DFT results

We ran DFT-PBE on L21 LuAu₂In and found that its formation energy is -0.66 eV/atom. When trigonal Ti₂TaS₆ [P3̄1m] is calculated with r2SCAN+rVV10, the formation energy is -1.42 eV/atom. We ran r2SCAN+rVV10 on orthorhombic AgTlPo [Pnma] and found that its formation energy is -0.13 eV/atom. We ran r2SCAN+U on monoclinic AlMoO₄ [C2/m] and found that its formation energy is -2.54 eV/atom. We ran r2SCAN+U on tetragonal Cs₂NiPdF₈ [P4/mmm] and found that its formation energy is -2.26 eV/atom. When rhombohedral ZnZr(BO₃)₂ [R3̄] is calculated with DFT-r2SCAN, the formation energy is -2.73 eV/atom. We ran r2SCAN+rVV10 on hexagonal Na₆LiSe₃Cl [P6₃mc] and found that its formation energy is -1.38 eV/atom. When trigonal HgScBr₃ [P3̄] is calculated with r2SCAN+rVV10, the formation energy is -1.52 eV/atom. We ran r2SCAN+rVV10 on RbKGe2Cl6 [Pm] and found that its formation energy is -1.55 eV/atom. We ran r2SCAN+rVV10 on HfTiSe4 [P-3m1] and found that its formation energy is -1.41 eV/atom. We ran r2SCAN+rVV10 on BiTeCl [P-3m1] and found that its formation energy is -0.71 eV/atom. When BiTeCl (P63mc) is measured, the formation enthalpy is -165 kJ/mol (give or take 0.023, at 298 K, from vapour pressures). When triclinic CdCrO₃(SO₄) [P1̄] is calculated with DFT-r2SCAN, the formation energy is -1.56 eV/atom. When rhombohedral SrMnCl₆ [R3] is calculated with r2SCAN+U, the formation energy is -1.65 eV/atom. We ran r2SCAN+rVV10 on BiIrS [P213] and found that its formation energy is -0.36 eV/atom. We ran DFT-r2SCAN on Na2ZnF4 [P2/c] and found that its formation energy is -2.79 eV/atom. When orthorhombic Ti₅W₃B₄N₄ [Amm2] is calculated with DFT-r2SCAN, the formation energy is -1.21 eV/atom. We ran DFT-PBE on Heusler YAu2In [Fm-3m] and found that its formation energy is -0.72 eV/atom. We ran DFT-r2SCAN on cubic Mn₃GeH [Pm3̄m] and found that its formation energy is -0.14 eV/atom. When CsRb2Au3Bi2 [P63/mmc] is calculated with r2SCAN+rVV10, the formation energy is -0.36 eV/atom. When SbTe2 [C2/m] is calculated with DFT-r2SCAN, the formation energy is -0.07 eV/atom. We ran r2SCAN+rVV10 on Na4O(OH)2 [C2/m] and found that its formation energy is -1.39 eV/atom. When tetragonal BaICl [P4/nmm] is calculated with r2SCAN+rVV10, the formation energy is -2.61 eV/atom. When tetragonal Au₂In₃Sb [I4̄2d] is calculated with DFT-r2SCAN, the formation energy is -0.21 eV/atom. When InAlSi2O6 [P-1] is calculated with DFT-r2SCAN, the formation energy is -2.75 eV/atom. We ran DFT-r2SCAN on trigonal Mn₂RuPd₆Pt₃ [P3̄m1] and found that its formation energy is -0.26 eV/atom. When Pb(OH)4 [Pc] is calculated with r2SCAN+rVV10, the formation energy is -1.00 eV/atom. We ran DFT-PBE on tetragonal Ni₈Ga [I4/mmm] and found that its formation energy is -0.11 eV/atom. When CaMn3Ru3P4 [P-6m2] is calculated with DFT-r2SCAN, the formation energy is -0.75 eV/atom. We ran r2SCAN+U on monoclinic NaNiO₂ [P2/c] and found that its formation energy is -1.35 eV/atom. We ran DFT-r2SCAN on trigonal HfMoTe₂S₂ [P3m1] and found that its formation energy is -1.05 eV/atom. We ran PBE+U on Cr2VF6 [C2] and found that its formation energy is -2.86 eV/atom. When monoclinic PaO₂Cl [P2₁/c] is calculated with DFT-r2SCAN, the formation energy is -3.30 eV/atom.